Calculated properties

Compound & Symmetry & Functional & Result & experimental value \\
\hline
delta-TiH2 & Fm-3m & vdW-DF2 & lattice parameter a 4.512 Å & a = 4.454 Å (high-temperature form, above 37 C) \\
rock-salt ScN & Fm-3m & revPBE & lattice parameter a 4.536 Å & a = 4.44 Å (diffraction) \\
CaZnOS & P63mc & DFT (r2SCAN) & lattice parameter a 3.750 Å; unit-cell edge length c 11.333 Å & a = 3.757 Å (hexagonal) \\
chalcopyrite lithium indium telluride & - & HSEsol & lattice parameter a 6.407 Å; unit-cell edge length c 12.522 Å & a = 6.398, c = 12.46 Å (chalcopyrite) \\
Ba2EuSbO6 & Fm-3m & r²SCAN+D4 & lattice parameter a 8.496 Å & a = 8.489 Å \\
Mo3Sb7 & Im-3m & DFT-LDA & lattice parameter a 9.481 Å & a = 9.569 Å (cubic Ir3Ge7-type, 300 K, powder X-ray diffraction) \\
MgO & Fm-3m & rev-vdW-DF2 & lattice parameter a 4.231 Å & a = 4.211 Å (rock salt) \\
A-type Pr2O3 & P-3m1 & revPBE & lattice parameter a 3.925 Å; unit-cell edge length c 6.216 Å & a = 3.85, c = 6 Å (A-type (hexagonal La2O3 type)) \\
γ-CuBr & F-43m & HSE06+D3 & lattice parameter a 5.621 Å & a = 5.69 Å (γ, cubic) \\
rocksalt lanthanum antimonide & Fm$\bar{3}$m & vdW-DF-cx & lattice parameter a 6.466 Å & a = 6.47 Å (rock-salt) \\
NiPr & Cmcm & r²SCAN0 & lattice parameter a 3.748 Å; b lattice parameter 10.788 Å; unit-cell edge length c 4.393 Å & a = 3.831, b = 10.543, c = 4.369 Å (diffraction, on the paper's own axes) \\
zero-dimensional perovskite tetracesium lead hexabromide & - & HSE06+D3 & lattice parameter a 13.516 Å; unit-cell edge length c 17.118 Å & a = 13.719, c = 17.308 Å (trigonal zero-dimensional halide, powder, 298 K, hexagonal setting, synchrotron XRD) \\